* intermetallic MnPt6Ni5 (space group P4/mmm), -1% isotropic strain within the (001) plane: GGA-PBE average DOS within approximately ±0.4 eV of the Fermi level 1.374 states/eV per atom, spin polarisation near the Fermi level -34.40 %, max. atomic spin moment ms 3.610 μ_B, average of the two in-plane principal stresses (tension taken as positive) -2.293 GPa
* intermetallic Au4CuIn2Sn (space group Pmm2): PET-OMat-S (machine-learned potential) formation energy from the elements -0.1 eV/atom
* ordered Hf0.25Zr0.25Ti0.5O2 (space group C222), ε_[010] = -1.5%, uniaxial: GGA-PBE (remark: doubtful) electron effective mass 0.78 m_0
* ordered YIn0.5Ga0.5O3 (space group P-6m2): HSE06@PBE computed lowest direct band-gap energy E_dir 3.972 eV
* Hf3C2N (space group C2/m), +2.25% biaxial strain in the (010) plane, other dimensions held: GGA-PBEsol average DOS within approximately ±0.4 eV of the Fermi level 0.200 states/eV per atom, E(ε) − E(0) 23.59 meV/atom, average of the two in-plane principal stresses (tension taken as positive) 13.49 GPa
* SiZrO4 (space group I-4m2), -1.2% isotropic strain within the (001) plane: SevenNet-l3i5 (machine-learned potential) mean atomic volume 12 Å3/atom [experimental value: unstrained SiZrO4 (I41/amd): volume = 10.93 Å³/atom (diffraction)]
* intermetallic MoVAl (space group I4mm): LAK mean atomic volume 15 Å3/atom
* ordered Ta0.25Nb0.75N (space group Imm2), +1.2% isotropic strain within the (001) plane: MACE-MPA-0 (machine-learned potential) E(ε) − E(0) 6.332 meV/atom, average of the two in-plane principal stresses (tension taken as positive) 7.729 GPa
* Ge2Si (space group I-4m2), -2% isotropic strain within the (110) plane: Tersoff (force field) lowest q = 0 optical phonon frequency ν_opt (minus sign if imaginary) 133.1 cm-1
* ordered Ni2In0.5Ga0.5Sn (space group Pmmm): PET-OMat-S (machine-learned potential) (remark: without LO-TO splitting) highest Γ-point phonon frequency 210 cm-1
* intermetallic SrZrPt4 (space group F-43m): GGA-PBEsol mean atomic volume 18 Å3/atom
* ordered Hf0.25Zr0.5Ti0.25O2 (space group Pmm2), P = 10 GPa: LDA maximum first-shell Zr–neighbour separation r_max 2.342 Å, volume change -4.359 %